Ge5SSe2Te2 [R-3m], at 1 GPa; r2SCAN meta-GGA; lattice constant a 4.026 Å; lattice constant c 49.05 Å; density 5.848 g/cm³; mean distance to the nearest neighbour 2.823 Å; shortest distance from Ge to its first shell of neighbours 2.739 Å; longest distance from Ge to its first shell of neighbours 2.931 Å
Gd2BaSe3 [C2/m], under biaxial strain of +1.6% in the (100) plane, other dimensions fixed; GGA-PBEsol; density of states within about 0.4 eV of the Fermi level 1.912 states/eV per atom; largest spin moment on one atom 6.885 μB; energy relative to the unstrained cell 6.372 meV/atom; mean in-plane stress, positive in tension 2.216 GPa
RhNb2 [Fmmm]; rVV10; calculated band gap 0.00 eV
RhRu5 [C2/m], under biaxial strain of +2.4% in the (001) plane, other dimensions fixed; HSE06 hybrid DFT; density of states within about 0.4 eV of the Fermi level 0.759 states/eV per atom
CIN [P4/nmm]; r2SCAN+D3(BJ); volume 27.2 Å³ per atom
NiPd2Co5 [R3m]; r2SCAN meta-GGA; spin polarisation near the Fermi level -68.45 %; largest spin moment on one atom 2.026 μB
InAlNb6 [Pm-3]; SCAN; density of states within about 0.2 eV of the Fermi level 1.285 states/eV per atom
InZnPSe [R3m]; N12; bulk modulus 65 GPa
C2N2S3 [Pnma]; rVV10; volume 18.7 Å³ per atom [experimental value: volume 20.20 Å³/atom (diffraction)]
SnSc2ZnO6 [R3]; GGA-PBEsol; energy of formation -2.60 eV per atom
CoRu5Ta2 [P4/mmm]; r2SCAN meta-GGA; density of states within about 0.2 eV of the Fermi level 1.083 states/eV per atom
Bi2CuKRb2Cs2 [R-3m]; M06-HF; calculated smallest direct gap 4.819 eV